Calculated properties

Compound; Symmetry; Case; experiment; Theory; Remark; Result
Li2Ga; Cmcm; +2% uniaxial strain along [010]; unstrained Li2Ga (Cmcm): volume 15.83 Å³/atom (diffraction); DFT-LDA; -; average volume per atom 14.4 Å³/atom
Li2ZnGeTe4; I-4; -; -; PBEsol+D3(BJ); doubtful; electron effective mass m* 0.59 m₀
SrHfNb2O8; C2/m; -; -; GGA-PBEsol; -; K0 49 GPa
Ca5Se4Te; I4/m; -1% biaxial strain in the (001) plane; -; HSE; -; calculated energy band gap 2.79 eV
TaNiCu; P-6m2; -; -; MACE-MPA-0 (machine-learned potential); -; average volume per atom 13.6 Å³/atom
Ti3Si; Pm-3n; -; -; r²SCAN; -; electronic density of states near the Fermi level (within about 0.2 eV) 1.413 states/eV per atom
NbZrCN; Pmm2; -; -; PET-OMat-S (machine-learned potential); -; average volume per atom 11.8 Å³/atom
Cu4Hg2SiGeS8; Pm; -; -; vdW-DF3-opt2; doubtful: it includes the strain energy of another functional's geometry; E_form -0.43 eV/atom